Computed values

DFT-PBEsol predicts that monoclinic GaMn<sub>3</sub> in Pm has a lattice constant a of 4.954 Å, a lattice constant b of 4.136 Å, a lattice constant c of 5.198 Å, a density of 8.315 g/cm³, a mean distance to the nearest neighbour of 2.436 Å and a β of the conventional cell of 118.4 °. As measured, GaMn3 (tetragonal, I4/mmm) has a density of 7184 kg/m³ (300 K, from X-ray cell).
DFT-r2SCAN predicts that rhombohedral Al<sub>2</sub>MnB<sub>6</sub> in R-3m (remark: doubtful: it includes the strain energy of another functional's geometry) has a formation energy of -0.1 eV per atom.
DFT-PBE predicts that L10 PtNi in P4/mmm has a density of states within about 0.2 eV of the Fermi level of 1.509 states/eV per atom, a mean Fermi velocity of 3.175 10⁵ m/s and a spin polarisation near the Fermi level of -55.79 %.
LAK predicts that orthorhombic CuPdCoFe in Pmmm has a net magnetic moment of 1.3 μB per atom.
PET-OMat-S (machine-learned potential) predicts that orthorhombic Ta<sub>2</sub>AsP in Imm2 (+0.5% isotropic strain within the (001) plane) has a volume of 17 Å³ per atom.
DFT (LDA) predicts that epsilon-molybdenum trioxide has an energy relative to the P21/c structure of 41.04 meV/atom.
DFT-r2SCAN predicts that cubic PtHfSi in F-43m (pressurized to 16 GPa) has a volume of 17 Å³ per atom. In the lab, PtHfSi (Pnma) at ambient pressure shows a volume of 15.91 Å³/atom (diffraction).
DFT-r2SCAN gives tetragonal Ga<sub>6</sub>NbTa in P4/mmm (-1.5% isotropic strain within the (001) plane) a lattice constant a of 3.733 Å, a lattice constant c of 8.747 Å, a density of 9.431 g/cm³, a mean distance to the nearest neighbour of 2.639 Å, a shortest distance from Ta to its first shell of neighbours of 2.639 Å and a longest distance from Ta to its first shell of neighbours of 2.872 Å.
DFT-PBEsol predicts that InGaTe2 in I4/mcm (+1.6% uniaxial strain along [001]) has a lowest optical phonon at the zone centre (negative if imaginary) of -44.03 cm⁻¹.
DFT-PBE predicts that C15 Zn<sub>2</sub>Zr in Fd-3m has a volume of 17 Å³ per atom. In the lab, it shows a volume of 16.86 Å³/atom (diffraction).
PBE0@PBE predicts that trigonal ZnCd<sub>2</sub>S<sub>2</sub>Se in P3m1 has a calculated band gap of 2.2 eV.
PET-OMAD-S+D3(BJ) (machine-learned potential) gives trigonal TiSn<sub>3</sub>S<sub>4</sub>Se<sub>4</sub> in P-3m1 a formation energy of -0.6 eV per atom.